DFT results

We ran HSE06 on tetragonal rubidium chromium fluoride (Rb2CrF5) [P4/mmm, #123] (+1.5% biaxial strain in the (001) plane) and found that its cell volume per atom is 19.9 A^3/atom. Measurements on unstrained Rb2CrF5 (Pnma) find a volume of 16.11 Å³/atom (diffraction). When trigonal strontium osmium oxide (SrOs2O6) [P-31m, #162] (+0.5% biaxial strain in the (0001) plane) is calculated with r²SCAN-L, the cell volume per atom is 14.1 A^3/atom. We ran GFN1-xTB (tight binding) on rhombohedral ordered Ga0.8Al0.2P [R3m, #160] and found that its cell volume per atom is 22.3 A^3/atom. When Sr2Ag4AlPbGe2 [C2] is calculated with PET-MAD-S 1.6 (machine-learned potential), the cell volume per atom is 23.0 A^3/atom.